DFT results

BaO2 (space group Immm), neutral O vacancy, under -1.6% of biaxial strain in the (100) plane, 24-atom cell; DFT-PBEsol; computed maximum gap around the Fermi energy 2.197 eV; computed electronic gap between occupied and empty levels 2.197 eV
trigonal SbAlSe3 (space group No. 156), Sb-site Ti (Ti_Sb), 14.3% Ti; PBE+D3(BJ); lattice parameter a 3.915 angstrom; c lattice constant 9.661 angstrom; mean dopant–neighbour distance over the 6 closest atoms 2.604 angstrom; relative change in mean atomic volume -1.619 %
cubic Pb3Y (space group No. 221); LDA (VWN) (remark: doubtful); electronic density of states near the Fermi level (within about 0.2 eV) 0.581 states/eV per atom
monoclinic silicon (space group No. 12); DFT-PBEsol; lattice parameter a 13.82 angstrom; b lattice parameter 3.846 angstrom; c lattice constant 6.333 angstrom; mass density 2.232 g/cc; mean nearest-neighbour distance 2.339 angstrom; conventional unit cell angle β 96.75 degrees; vs lab value: Si (phase not stated): density = 2.33 g/cm³ (77 K)
rhombohedral AlScY2O6 (space group No. 148); DFT-PBE; total (electronic + ionic) dielectric constant 25.9
triclinic TiGeSi2N4O2 (space group No. 1); SevenNet-0 (machine-learned potential); Hill shear modulus 55.33 GPa; isotropic Young's modulus in the Voigt–Reuss–Hill (VRH) scheme 141.1 GPa; highest zone-center phonon frequency of the computed cell 969.8 1/cm; VRH Poisson's ratio 0.275; isotropic aggregate VP 7.418 km s⁻¹; polycrystalline transverse sound velocity 4.131 km s⁻¹
orthorhombic Ni2FeMn(110) surface (space group No. 47), 8.1 Å film; MEAM (force field) (remark: not the ground state); E_surf 1.74 J m⁻²
triclinic ordered Bi2S1.5Te1.5 (space group No. 1); HSEsol; computed maximum gap around the Fermi energy 0.816 eV; computed electronic gap between occupied and empty levels 0.816 eV; vs lab value: Bi2S1.5Te1.5 (alloy, R-3m): band gap = 0.2 eV (ARPES at 10-80 K)
orthorhombic SrLiSb (space group No. 62), Sb-site Si (Si_Sb), 1 in 8; DFT (LDA); computed maximum gap around the Fermi energy 0.388 eV; computed electronic gap between occupied and empty levels 0.000 eV
alpha-Ga4GeO8, neutral H at an interstitial site (H_i), 26-atom cell; DFT-PBEsol; computed maximum gap around the Fermi energy 2.189 eV; computed electronic gap between occupied and empty levels 0.000 eV
PdSe2 (space group Pa-3), (010) surface, 6.4 Å film; DFT-PBEsol; electronic density of states near the Fermi level (within about 0.2 eV) 0.249 states/eV per atom
cubic ordered Cs0.25Rb0.75H (space group No. 221), neutral H vacancy defect (Vac_H) (next to 2 Cs and 4 Rb), 32-atom cell; DFT-r2SCAN; total spin magnetic moment of the cell 1 Bohr magnetons; maximum atom-resolved spin moment 0.023 Bohr magnetons
trigonal ordered In0.5Al0.5As0.5Sb0.5(11-20) surface (space group No. 156), 4.3 Å film; DFT-PBE; ionisation energy 5.12 eV
tetragonal InNi2La2(101) surface (space group No. 127), 6.9 Å film; DFT-r2SCAN; work function Φ 2.95 eV
ordered HfS0.5SeTe0.5, Hf-site Nb (Nb_Hf) (next to 2 S, 2 Se and 2 Te) in a sheet, 8.33% Nb; DFT-r2SCAN; vertical height h between the lowest and highest atoms 3.389 angstrom; mean dopant–neighbour distance over the 6 closest atoms 2.657 angstrom; ΔA_atom/A_atom -1.224 %
orthorhombic VFeLiO4 (space group No. 63); DFT-PBEsol (remark: doubtful); electronic density of states near the Fermi level (within about 0.4 eV) 0.388 states/eV per atom; spin polarization near the Fermi level -99.58 %
SrCuO2 (space group Cmcm), (001) surface, 4.0 Å film; DFT-PBE; ionisation energy 4.20 eV
3C-gallium phosphide(110) surface, 3.9 Å film; HSE06@PBE; computed Eg 2.64 eV; vs lab value: bulk GaP (sphalerite, F-43m): band gap = 2.24 eV (298 K)
cubic Si3As4 (space group No. 215); DFT-r2SCAN; bulk modulus B 66 GPa
tetragonal CuSnO2 (space group No. 99), 2D sheet, 2 layers; vdW-DF-cx (remark: doubtful); cleaving energy 0.57 J m⁻²
ilmenite-type cadmium metastannate(11-20) surface, 5.5 Å film; PBE0@PBE; conduction band minimum below the vacuum level 4.85 eV
orthorhombic GeSiCSn (space group No. 31); DFT (LDA); computed electronic gap between occupied and empty levels 0.151 eV
monoclinic KH2N (space group P21/m); DFT-HSE06; computed Eg 3.42 eV
1T-titanium diselenide, 2D sheet, 3 layers; LDA (VWN); electronic density of states near the Fermi level (within about 0.2 eV) 0.317 states/eV per atom
ilmenite-type zinc metatitanate (space group No. 148), Ti-site Sc (Sc_Ti), 1 in 8; DFT-PBE; total spin magnetic moment of the cell 0.906 Bohr magnetons; maximum atom-resolved spin moment 0.057 Bohr magnetons
hexagonal LuH3O3 (space group No. 173), Lu-site Ti (Ti_Lu), 1 in 4; DFT-PBEsol; total spin magnetic moment of the cell 0.999 Bohr magnetons; maximum atom-resolved spin moment 0.873 Bohr magnetons
Al4Sr, (100)-oriented film, about 11 Å thick, with Sn for the outermost Al; r²SCAN+rVV10; work function Φ 3.94 eV
monoclinic niobium diphosphide (space group No. 12), neutral P vacancy defect (Vac_P) (4-fold site), 36-atom cell; DFT-PBEsol (remark: doubtful); total spin magnetic moment of the cell 0.222 Bohr magnetons; maximum atom-resolved spin moment 0.025 Bohr magnetons
trigonal ordered ZnS0.5Se0.5(11-20) surface (space group No. 156), 3.9 Å film; PET-OMat-S (machine-learned potential); E_surf 0.24 J m⁻²
vacancy-ordered double perovskite Cs2TeCl6 (space group Fm-3m); DFT-PBEsol; mh* (harmonic average over directions) 2.076 m_0
D023 titanium trialuminide(100) surface, 5.8 Å film; MEAM (force field); E_surf 1.50 J m⁻²
tetragonal Ni2LuGe2(100) surface (space group No. 139), 6.0 Å film; DFT-PBE; work function Φ 4.34 eV